{"formula": "AuSbOS", "sg": "P21", "case": "neutral S vacancy (3-fold site), 32-atom cell", "xc": "LAK", "computed widest band gap in the vicinity of the Fermi level [eV]": 1.737, "computed highest occupied to lowest unoccupied eigenvalue gap [eV]": 1.737}
{"formula": "BaBi₂O₆", "sg": "P3̄1m", "case": "point defect P(O), 1 in every 18 substituted", "xc": "optB88-vdW", "remark": "doubtful", "computed widest band gap in the vicinity of the Fermi level [eV]": 0.459, "experiment": "undoped BaBi2O6 (P-31m): optical gap = 1.93 eV (diffuse reflectance)"}
{"formula": "GeSe2", "sg": "I-42d", "case": "Ti substituting for Ge, 1 in 16", "xc": "DFT-PBEsol", "computed widest band gap in the vicinity of the Fermi level [eV]": 0.906, "computed highest occupied to lowest unoccupied eigenvalue gap [eV]": 0.906, "experiment": "undoped GeSe2 (amorphous): optical gap = 2.1 eV (298 K)"}
{"formula": "CdHg₄Zn₃S₈", "sg": "P3m1", "case": "point defect Al(Zn) (site 3 of 3), 1 in every 9 substituted", "xc": "hybrid DFT (HSE06)", "computed widest band gap in the vicinity of the Fermi level [eV]": 0.633, "computed highest occupied to lowest unoccupied eigenvalue gap [eV]": 0.000}
{"formula": "RbAgO2", "sg": "C2/c", "xc": "rev-vdW-DF2", "computed widest band gap in the vicinity of the Fermi level [eV]": 1.324, "computed highest occupied to lowest unoccupied eigenvalue gap [eV]": 1.324}
{"formula": "cadmium diarsenide (CdAs₂)", "sg": "Pna2₁", "xc": "hybrid DFT (HSE06)", "computed widest band gap in the vicinity of the Fermi level [eV]": 1.635, "computed highest occupied to lowest unoccupied eigenvalue gap [eV]": 1.635, "experiment": "CdAs2 (I4122): band gap = 1.0 eV (approximate value, crystalline)"}
{"formula": "BaTiV₂O₈", "sg": "C2/m", "case": "point defect N(O) (site 1 of 3), 1 in every 32 substituted", "xc": "HISS", "computed widest band gap in the vicinity of the Fermi level [eV]": 2.843, "computed highest occupied to lowest unoccupied eigenvalue gap [eV]": 2.843, "total spin moment per cell [μ_B]": 1, "largest on-site spin moment [μ_B]": 0.690}
{"formula": "Cd₆SnSi₅P₉As₃", "sg": "P1", "case": "dopants far apart", "xc": "hybrid DFT (HSE06)", "computed widest band gap in the vicinity of the Fermi level [eV]": 1.943, "computed highest occupied to lowest unoccupied eigenvalue gap [eV]": 1.943, "pair binding energy (negative = bound) [eV]": -0.036}
{"formula": "AgCo2GaF8", "sg": "Cmmm", "case": "Zn substituting for Ag, 1 in 4", "xc": "DFT (r2SCAN)", "remark": "not the ground state", "computed widest band gap in the vicinity of the Fermi level [eV]": 1.208, "computed highest occupied to lowest unoccupied eigenvalue gap [eV]": 0.000}
{"formula": "In3Ga2P4As", "sg": "I-4m2", "xc": "DFT-PBEsol", "remark": "doubtful: it relaxed to a cell whose proportions differ from the given one's by over 8%", "computed widest band gap in the vicinity of the Fermi level [eV]": 0.555, "computed highest occupied to lowest unoccupied eigenvalue gap [eV]": 0.555}
{"formula": "Ba2Zr3O8", "sg": "C2/m", "case": "neutral Ba vacancy, 26-atom cell", "xc": "hybrid DFT (HSE06)", "computed widest band gap in the vicinity of the Fermi level [eV]": 3.218, "computed highest occupied to lowest unoccupied eigenvalue gap [eV]": 2.129, "total spin moment per cell [μ_B]": 2, "largest on-site spin moment [μ_B]": 0.712}
{"formula": "rubidium hexafluorobismuthate (RbBiF₆)", "sg": "R3̄", "xc": "hybrid DFT (HSE06)", "computed widest band gap in the vicinity of the Fermi level [eV]": 5.570, "computed highest occupied to lowest unoccupied eigenvalue gap [eV]": 5.570}
{"formula": "SnZrCl6", "sg": "R-3", "xc": "GW (G0W0@PBEsol)", "computed widest band gap in the vicinity of the Fermi level [eV]": 3.620, "computed highest occupied to lowest unoccupied eigenvalue gap [eV]": 3.620}
{"formula": "lithium peroxide (LiO)", "sg": "C2/m", "case": "point defect Mg(Li), doped with 4.17% magnesium", "xc": "hybrid DFT (HSE06)", "computed widest band gap in the vicinity of the Fermi level [eV]": 3.182, "computed highest occupied to lowest unoccupied eigenvalue gap [eV]": 3.182, "total spin moment per cell [μ_B]": 1, "largest on-site spin moment [μ_B]": 0.496, "experiment": "undoped LiO (P63/mmc): optical gap = 3.0 eV (powder, 295 K, UV/Vis diffuse reflectance)"}
{"formula": "magnesium boron nitride (Mg₃BN₃)", "sg": "P4/mmm", "case": "neutral point defect Vac(Mg) (5-fold site), cell size N_atoms = 56", "xc": "hybrid DFT (HSE06)", "computed widest band gap in the vicinity of the Fermi level [eV]": 1.369, "computed highest occupied to lowest unoccupied eigenvalue gap [eV]": 0.000, "total spin moment per cell [μ_B]": 2, "largest on-site spin moment [μ_B]": 0.366}
{"formula": "Ga₈PAs₇", "sg": "Fmm2", "case": "point defect Se(As) (site 1 of 3), 1 in every 21 substituted", "xc": "DFT (LDA)", "computed widest band gap in the vicinity of the Fermi level [eV]": 0.348, "computed highest occupied to lowest unoccupied eigenvalue gap [eV]": 0.000}
{"formula": "Y₃CuSiSe₇", "sg": "P6₃", "case": "point defect Sb(Se) (site 2 of 3), 1 in every 14 substituted", "xc": "hybrid DFT (HSE06)", "computed widest band gap in the vicinity of the Fermi level [eV]": 1.660, "computed highest occupied to lowest unoccupied eigenvalue gap [eV]": 0.000}
{"formula": "RbCrSe₂", "sg": "R3̄m", "xc": "hybrid DFT (HSE06)", "computed widest band gap in the vicinity of the Fermi level [eV]": 1.615, "computed highest occupied to lowest unoccupied eigenvalue gap [eV]": 1.615, "largest on-site spin moment [μ_B]": 3.233}
{"formula": "OsHCl₆", "sg": "C2/m", "xc": "HSE12", "computed widest band gap in the vicinity of the Fermi level [eV]": 2.296, "computed highest occupied to lowest unoccupied eigenvalue gap [eV]": 2.296, "largest on-site spin moment [μ_B]": 1.837}
{"formula": "Ga₄TeSeS₂", "case": "point defect As(Se) in a sheet, 1 in every 4 substituted", "xc": "hybrid DFT (HSE06)", "computed widest band gap in the vicinity of the Fermi level [eV]": 1.438, "computed highest occupied to lowest unoccupied eigenvalue gap [eV]": 0.786, "total spin moment per cell [μ_B]": 1, "largest on-site spin moment [μ_B]": 0.261}
{"formula": "Sr5CaO6", "sg": "C2/m", "case": "Y substituting for Sr (site 2 of 3), 20% Y", "xc": "hybrid DFT (HSE06)", "computed widest band gap in the vicinity of the Fermi level [eV]": 4.615, "computed highest occupied to lowest unoccupied eigenvalue gap [eV]": 0.000}
{"formula": "Si₅GeSn₄", "sg": "I4̄m2", "case": "neutral point defect Si(Sn) (site 1 of 2), cell size N_atoms = 30", "xc": "HISS", "computed widest band gap in the vicinity of the Fermi level [eV]": 1.006, "computed highest occupied to lowest unoccupied eigenvalue gap [eV]": 1.006}
{"formula": "hexagonal InGaO₃", "sg": "P6₃/mmc", "case": "point defect Cu(Ga), 1 in every 6 substituted", "xc": "DD-RSH-CAM", "remark": "doubtful", "computed widest band gap in the vicinity of the Fermi level [eV]": 3.776, "experiment": "undoped InGaO3 (β-Ga2O3 type, C2/m): band gap = 3.3 eV (approximate)"}
{"formula": "In2GaAl3P6", "sg": "C2", "case": "Mg substituting for In (site 1 of 2), 1 in 6", "xc": "DFT-PBEsol", "computed widest band gap in the vicinity of the Fermi level [eV]": 1.413, "computed highest occupied to lowest unoccupied eigenvalue gap [eV]": 0.000}
{"formula": "Mg₄Zn₄S₇Se", "sg": "P3m1", "case": "neutral point defect Vac(Zn) (site 2 of 4), cell size N_atoms = 48", "xc": "HISS", "computed widest band gap in the vicinity of the Fermi level [eV]": 2.951, "computed highest occupied to lowest unoccupied eigenvalue gap [eV]": 0.129, "total spin moment per cell [μ_B]": 2, "largest on-site spin moment [μ_B]": 0.398}
{"formula": "TaRuFeAl", "sg": "F4̄3m", "xc": "hybrid DFT (HSE06)", "computed widest band gap in the vicinity of the Fermi level [eV]": 1.178, "computed highest occupied to lowest unoccupied eigenvalue gap [eV]": 1.178}
{"formula": "Ag2ZnSnS4", "sg": "I-42m", "case": "Pt substituting for Ag, 1 in 8", "xc": "hybrid DFT (HSE06)", "computed widest band gap in the vicinity of the Fermi level [eV]": 0.243, "computed highest occupied to lowest unoccupied eigenvalue gap [eV]": 0.000}
{"formula": "Rb₂NiS₂", "sg": "Immm", "case": "point defect As(S), doped with 12.5% arsenic", "xc": "hybrid DFT (HSE06)", "computed widest band gap in the vicinity of the Fermi level [eV]": 1.496, "computed highest occupied to lowest unoccupied eigenvalue gap [eV]": 1.496, "total spin moment per cell [μ_B]": 1, "largest on-site spin moment [μ_B]": 1.131}
{"formula": "InAl₅As₅Sb", "sg": "Cm", "case": "neutral point defect Hᵢ, cell size N_atoms = 36", "xc": "hybrid DFT (HSE06)", "computed widest band gap in the vicinity of the Fermi level [eV]": 1.524, "computed highest occupied to lowest unoccupied eigenvalue gap [eV]": 0.000}
{"formula": "Ba₂YB₂O₆Cl", "sg": "P2₁/m", "case": "neutral point defect Vac(O) (site 3 of 4), cell size N_atoms = 48", "xc": "DD-r²SCANH", "remark": "doubtful", "computed widest band gap in the vicinity of the Fermi level [eV]": 4.330}
{"formula": "In₃Al₂NP₄", "sg": "Cm", "case": "point defect O(P) (next to 1 Al and 3 In), 1 in every 12 substituted", "xc": "hybrid DFT (HSE06)", "remark": "doubtful", "computed widest band gap in the vicinity of the Fermi level [eV]": 0.413}
{"formula": "GaAlPSb", "sg": "Pm", "xc": "PBE0", "computed widest band gap in the vicinity of the Fermi level [eV]": 1.739, "computed highest occupied to lowest unoccupied eigenvalue gap [eV]": 1.739}